Compound; Symmetry; System; Functional; Remark; Result; measured
GeSb2Te4; I-4m2; -; DFT-PBEsol; -; formation energy from the elements -0.01 eV atom⁻¹; GeSb2Te4 (phase not stated): formation enthalpy = -92 kJ/mol
SrCaTi4O10; P1; -2% biaxial strain in the (100) plane; DFT-r2SCAN; doubtful; harmonic mean of the directional hole effective masses 3.180 m₀; -
La6Bi3PTe2; C2/m; on the lattice of La6Bi3PSe2; DFT-r2SCAN; -; average DOS within approximately ±0.4 eV of the Fermi level 0.347 states/eV per atom; -
La₂Cu₂AlInGa₄; Pmm2; -; MACE-MPA-0 (machine-learned potential); without LO-TO splitting; ω_max(Γ) 260 cm-1; -
Cs₂NaAgF₆; Fm3̄m; -; DFT (LDA); -; "longitudinal acoustic velocity (polycrystalline average) 3.840 km/s; transverse acoustic velocity vT in polycrystalline form 1.825 km/s; Debye characteristic temperature from elastic data 242.9 K"; -
Cu₂Mo₂O₇; P1̄; -; DFT-PBEsol; without LO-TO splitting; ω_max(Γ) 924 cm-1; -
CuNbO₃; C2/m; +1.5% [001] uniaxial strain, lateral dimensions fixed; DFT-HSE06; -; theoretical smallest valence-to-conduction band gap at the same k-point 2.285 eV; unstrained CuNbO3 (C2/m): smallest direct gap = 2.09 eV (powder, diffuse reflectance)
Sc3Ag3Te2Se4; C2/m; +3.38% shear strain between [001] and [010]; DFT-PBEsol; -; "strain energy per atom 1.537 meV/atom; shear stress component 0.654 GPa"; -
Ba₂CaS₃; P3̄m1; -; SevenNet-0+D3(BJ) (machine-learned potential); -; volume per atom 28.8 A^3/atom; -
CSe₂ (carbon diselenide); Pbcn; -; rVV10; -; volume per atom 28.5 A^3/atom; -
AgAlS2; R3m; -; HSEsol; -; "theoretical smallest valence-to-conduction band gap at the same k-point 2.712 eV; harmonic mean of the directional hole effective masses 0.607 m₀; optical transition energy (median) 6.879 eV"; AgAlS2 (I-42d): band gap = 3.13 eV (single crystal, room-temperature gap)
MgY₂; I4/mmm; ε_biax = +2.25% in the (100) plane; DFT-r2SCAN; -; theoretical electronic band gap 0.00 eV; -
Cu₂Al; C2/c; -; DFT-PBEsol; -; theoretical electronic band gap 0.00 eV; -
TaMoW₂Co₈; P3m1; -; DFT-HSE06; -; volume per atom 11.8 A^3/atom; -
In3AlAs2Sb2; Amm2; on the lattice of In3AlP2Sb2; DFT-HSE06; -; theoretical electronic band gap 0.66 eV; -
Cu₂InAlSe₄; C2; -; AK13; -; theoretical electronic band gap 1.15 eV; -